| formula | symmetry | theory | result | experimental value |
|---|---|---|---|---|
| monoclinic Bi3Te4O10Cl5 | C2/m | r2SCAN+rVV10 | V/N 18 Å³ per atom | volume 18.85 Å³/atom (298 K, diffraction) |
| monoclinic C8H6AgN3 | P21/c | r2SCAN+rVV10 | formation energy 0.1 eV per atom | - |
| tetragonal MgV4Rh5 | P4/mmm | r2SCAN | elastic constant C11 385 GPa; elastic constant C12 63.8 GPa; elastic constant C13 150 GPa; elastic constant C33 274 GPa; elastic constant C44 100 GPa; elastic constant C66 54.4 GPa | - |
| triclinic C34H30N2NiO12 | P-1 | r2SCAN+rVV10 | formation energy -0.4 eV per atom | - |
| monoclinic BaSn2Cl6 | C2/m | r2SCAN+SOC | hole-band spin splitting 0.00 meV; valence-band spin-splitting strength αv 0.00 eV Å; spin splitting ΔCB 0.00 meV; spin-splitting coefficient αCB 0.00 eV Å | - |
| Ba4PdIn | C2/c | r2SCAN | magnetization M 0.1 Bohr magnetons per atom | - |
| BaCaPt2As2 | P-3m1 | r2SCAN | reflection dip wavelength λ_dip 510 nm; minimum reflectance of the dip 30 % | - |
| Hf2Pd9Au | P4/mmm | r2SCAN | shear modulus of elasticity 71.4 GPa; modulus of elasticity in tension 190 GPa; transverse contraction ratio 0.33; ρ_calc 13.3 g cm⁻³; bulk modulus B 182 GPa; elastic anisotropy index Aᵁ 0.58 | - |
| trigonal DyHoCBr2 | P3m1 | r2SCAN+rVV10 | in-plane electron effective mass m*ab 0.34 m0; c-axis electron effective mass 2.4 m0 | - |
| triclinic PbCu(HF2)F4 | P-1 | r2SCAN shifted to the HSE06 gap | calculated onset–gap separation (E_onset − E_gap) 0.00 eV; energy at which direct absorption first reaches 10 per micrometre 2.47 eV; coefficient of direct absorption for 589 nm light 0.00 per μm; ideal solar cell efficiency η (thickness L = 0.5 μm, direct absorption) 14.6 % | - |
| RaCoOsO6 | P312 | r2SCAN+U shifted to the HSE06 gap | ordinary refractive index at 589 nm 2.90; refractive index at 589 nm for light polarized along c 2.61 | - |
| tetragonal NiPt4Ag | P4/mmm | r2SCAN | shear modulus of elasticity 76.0 GPa; modulus of elasticity in tension 204 GPa; transverse contraction ratio 0.34; ρ_calc 17.6 g cm⁻³; bulk modulus B 218 GPa; elastic anisotropy index Aᵁ 0.47 | - |